Calculated properties

Mg3BaC4N8 in R-3m, No. 166; PET-OMAD-S (machine-learned potential); shear modulus (Hill average) 28.35 GPa; Young's modulus (Hill average) 75.89 GPa; elastic constant C11 112.9 GPa; elastic constant C12 37.66 GPa; elastic constant C13 52.94 GPa; elastic constant C33 241.9 GPa
InCuBeSe3 in Cm, No. 8; DFT (PBEsol); shear modulus (Hill average) 29.07 GPa; Young's modulus (Hill average) 76.17 GPa; Poisson's ratio (Hill average) 0.310; longitudinal speed of sound in a polycrystal 4.393 km/s; transverse speed of sound in a polycrystal 2.305 km/s
ordered Zn0.5Hg0.5S0.5Se0.5 in Cc, No. 9; Stillinger-Weber (force field); shear modulus (Hill average) 27.22 GPa; Young's modulus (Hill average) 72.31 GPa; highest zone-centre vibration of the computed cell 431.7 cm⁻¹; energy of mixing from Hg2SSe and Zn2SSe in the I-42d structure 9.626 meV/atom; Poisson's ratio (Hill average) 0.328; longitudinal speed of sound in a polycrystal 4.032 km/s
alpha-quartz silica in P3221, No. 154, 4.5 GPa; DFT (PBEsol); shear modulus (Hill average) 41.38 GPa; Young's modulus (Hill average) 99.57 GPa; elastic constant C11 91.13 GPa; elastic constant C12 31.32 GPa; elastic constant C13 31.31 GPa; vs experiment: SiO2 (quartz, P3121) at ambient pressure: shear modulus = 45.6 GPa, Young's modulus = 76 GPa (single crystal, whisker, along whisker axis); SiO2 (α quartz, P3121) at ambient pressure: C11 = 86.8 GPa (single crystal); SiO2 (α-quartz, P3121) at ambient pressure: C12 = 7.09 GPa (single crystal, 293 K, ultrasonic), C13 = 11.93 GPa
In3AlPSb3 in P3m1; PET-MAD-S 1.6 (machine-learned potential); shear modulus (Hill average) 22.38 GPa; Young's modulus (Hill average) 58.31 GPa; elastic constant C11 77.10 GPa; elastic constant C12 34.66 GPa; elastic constant C13 29.93 GPa; elastic constant C33 101.8 GPa
ordered In0.6Ga0.4As0.2P0.8 in R3m, No. 160; DFT (PBEsol); shear modulus (Hill average) 36.08 GPa; Young's modulus (Hill average) 92.13 GPa; elastic constant C11 120.5 GPa; elastic constant C12 42.99 GPa; elastic constant C13 38.41 GPa; elastic constant C33 138.7 GPa
CuCNTe in R3m, No. 160; PET-OMAD-S (machine-learned potential); shear modulus (Hill average) 12.98 GPa; Young's modulus (Hill average) 35.28 GPa; elastic constant C11 51.22 GPa; elastic constant C12 28.08 GPa; elastic constant C13 24.78 GPa; elastic constant C33 152.2 GPa
Sn2ZrC3 in Imm2, No. 44; PET-OMat-S (machine-learned potential); shear modulus (Hill average) 51.14 GPa; Young's modulus (Hill average) 135.2 GPa; Poisson's ratio (Hill average) 0.322; longitudinal speed of sound in a polycrystal 5.663 km/s; transverse speed of sound in a polycrystal 2.904 km/s; elastic Debye temperature 379.3 K
CuSiSbS in R3m, No. 160; PET-OMAD-S (machine-learned potential); shear modulus (Hill average) 30.01 GPa; Young's modulus (Hill average) 78.21 GPa; elastic constant C11 119.6 GPa; elastic constant C12 45.55 GPa; elastic constant C13 32.36 GPa; elastic constant C33 135.6 GPa
AuTi4C2Sb in P-6m2, No. 187; PET-OMat-S (machine-learned potential); shear modulus (Hill average) 63.82 GPa; Young's modulus (Hill average) 166.2 GPa; elastic constant C11 228.3 GPa; elastic constant C12 94.86 GPa; elastic constant C13 95.61 GPa; elastic constant C33 233.5 GPa
ordered Mg0.5Zn0.5Zr0.5Ti0.5N2 in P2/m, No. 10; DFT (PBEsol); shear modulus (Hill average) 113.2 GPa; Young's modulus (Hill average) 286.9 GPa; highest zone-centre vibration of the computed cell 676.4 cm⁻¹; Poisson's ratio (Hill average) 0.267; longitudinal speed of sound in a polycrystal 7.938 km/s; transverse speed of sound in a polycrystal 4.475 km/s
Ir4LaSr in F-43m, No. 216; PET-OMat-S (machine-learned potential); shear modulus (Hill average) 52.15 GPa; Young's modulus (Hill average) 140.4 GPa; elastic constant C11 211.0 GPa; elastic constant C12 122.1 GPa; elastic constant C44 58.01 GPa; Poisson's ratio (Hill average) 0.346
Cd3HgZn2Se6 in P3m1; PET-OMat-S (machine-learned potential); shear modulus (Hill average) 18.02 GPa; Young's modulus (Hill average) 47.88 GPa; elastic constant C11 69.61 GPa; elastic constant C12 36.48 GPa; elastic constant C13 30.59 GPa; elastic constant C33 85.48 GPa
MgBa2S2Br2 in I4/mmm, No. 139; PET-OMat-S (machine-learned potential); shear modulus (Hill average) 17.36 GPa; Young's modulus (Hill average) 44.64 GPa; elastic constant C11 67.86 GPa; elastic constant C12 22.98 GPa; elastic constant C13 18.82 GPa; elastic constant C33 57.25 GPa
rock-salt BaTe in Fm-3m; DFT-LDA; shear modulus (Hill average) 19.02 GPa; Young's modulus (Hill average) 48.33 GPa; elastic constant C11 87.54 GPa; elastic constant C12 8.87 GPa; elastic constant C44 11.14 GPa; highest zone-centre vibration of the computed cell 109.2 cm⁻¹
scheelite calcium tungstate; r2SCAN meta-GGA; shear modulus (Hill average) 38.07 GPa; Young's modulus (Hill average) 99.37 GPa; elastic constant C11 152.3 GPa; elastic constant C12 68.38 GPa; elastic constant C13 47.98 GPa; vs experiment: shear modulus = 37.18 GPa (tetragonal, 295 K, Hill average of single-crystal elastic constants), Young's modulus = 96 GPa, C11 = 141 GPa (scheelite, single crystal, 298 K), C12 = 63.501 GPa (single crystal), C13 = 41 GPa (scheelite, single crystal, 298 K)
ScYSbAsO8 in I-4m2, No. 119; DFT (PBEsol); shear modulus (Hill average) 56.54 GPa; Young's modulus (Hill average) 150.2 GPa; elastic constant C11 238.6 GPa; elastic constant C12 71.68 GPa; elastic constant C13 103.3 GPa; elastic constant C33 288.0 GPa
LaGdLu2Co4Si4 in Imm2; MACE-MPA-0 (machine-learned potential); shear modulus (Hill average) 47.14 GPa; Young's modulus (Hill average) 120.8 GPa; highest zone-centre vibration of the computed cell 331.4 cm⁻¹; energy of mixing from LaLuCo2Si2 and GdLuCo2Si2 in the Imma structure 5.438 meV/atom; Poisson's ratio (Hill average) 0.281; longitudinal speed of sound in a polycrystal 4.472 km/s
Cu7P in Fm-3m, No. 225; PET-MAD-S 1.6 (machine-learned potential); shear modulus (Hill average) 47.16 GPa; Young's modulus (Hill average) 127.5 GPa; elastic constant C11 176.1 GPa; elastic constant C12 126.0 GPa; elastic constant C44 72.00 GPa; Poisson's ratio (Hill average) 0.351
AlIn5Sb4As2 in P3m1, No. 156; DFT (PBEsol); shear modulus (Hill average) 21.29 GPa; Young's modulus (Hill average) 55.49 GPa; elastic constant C11 76.14 GPa; elastic constant C12 36.18 GPa; elastic constant C13 26.03 GPa; elastic constant C33 94.34 GPa
InGa2Al2P5 in R3m; PET-OMat-S (machine-learned potential); shear modulus (Hill average) 43.56 GPa; Young's modulus (Hill average) 109.3 GPa; elastic constant C11 137.8 GPa; elastic constant C12 44.65 GPa; elastic constant C13 36.91 GPa; elastic constant C33 154.6 GPa
copper indium diselenide (CuInSe2) in P3m1, No. 156; PET-OMAD-S (machine-learned potential); shear modulus (Hill average) 18.56 GPa; Young's modulus (Hill average) 50.11 GPa; energy relative to the I-42d structure 52.45 meV/atom; Poisson's ratio (Hill average) 0.350; longitudinal speed of sound in a polycrystal 3.721 km/s; transverse speed of sound in a polycrystal 1.787 km/s; vs experiment: CuInSe2 (I-42d): shear modulus = 21.81 GPa (polycrystal, 295 K, from pulse-echo speeds of sound), Poisson's ratio = 0.35 (polycrystal, 295 K, from pulse-echo speeds of sound), transverse speed of sound = 1.982 km/s (polycrystal, 295 K, ultrasonic pulse-echo); CuInSe2 (chalcopyrite, I-42d): Young's modulus = 68.8 GPa (ultrasound); CuInSe2 (diamond-like, I-42d): longitudinal speed of sound = 3.77 km/s (literature experiment)
Ga3Rh2PtSc3 in P-62m, No. 189; PET-OMAD-S (machine-learned potential); shear modulus (Hill average) 38.35 GPa; Young's modulus (Hill average) 104.5 GPa; elastic constant C11 186.7 GPa; elastic constant C12 114.5 GPa; elastic constant C13 108.1 GPa; elastic constant C33 133.8 GPa
RuNi3Zn2Ca4 in Cm, No. 8; PET-OMat-S (machine-learned potential); shear modulus (Hill average) 28.51 GPa; Young's modulus (Hill average) 74.25 GPa; highest zone-centre vibration of the computed cell 234.7 cm⁻¹; energy of mixing from Ca2ZnNi2 and Ca2ZnRu2 in the Immm structure 17.51 meV/atom; Poisson's ratio (Hill average) 0.302; longitudinal speed of sound in a polycrystal 4.571 km/s